First-principles data

Crystal; Space group; System; Method; V/N [Å³ per atom]; experiment
CrW2; C2/m; -; PET-OMat-S (machine-learned potential); 15; -
YAg; P6_3/mmc, No. 194; -; MACE-MPA-0 (machine-learned potential); 28; YAg (Pm-3m): volume = 23.52 Å³/atom (diffraction)
Sb3GaS4Te2; Cm, No. 8; -; DFT (PBEsol); 31; -
CGe; C2/m; -; DFT (PBEsol); 12; -
monoclinic NO2; P2_1/c, No. 14; at 4 GPa; PBEsol+D3; 10; NO2 (P21/c) at ambient pressure: volume = 13.54 Å³/atom (228 K, diffraction)
V4Mo; R-3m; at 12 GPa; hybrid DFT (HSE06); 13; -
BaSrCdAs2; Cmc2_1, No. 36; -2% biaxial strain in the (001) plane; PET-OMat-S (machine-learned potential); 31; -
Nb5Mo3; P4/mmm, No. 123; -; hybrid DFT (HSE06); 17; -
V5Si; Cmmm, No. 65; -; DFT (r2SCAN); 13; -
Ti4Se5; I4/m, No. 87; -; TM; 18; -
laitakarite (Bi4Se3); -; +1% biaxial strain in the (0001) plane; GFN1-xTB (tight binding); 28; unstrained Bi4Se3 (R-3m): volume = 30.08 Å³/atom (diffraction)
Ge3SeTe2; Immm; -; PET-OMat-S (machine-learned potential); 26; -
CrIr2; Fmmm, No. 69; -; MS-B86bl; 13; -
W3S5Se; P3m1, No. 156; -; optPBE-vdW; 19; -
NiAs-type BaO; -; -; PET-OMat-S+D3(BJ) (machine-learned potential); 21; -
α-PbO2-type TiO2; -; -; rigid-ion Morse (force field); 10; TiO2 (P42/mnm): volume = 10.41 Å³/atom (diffraction)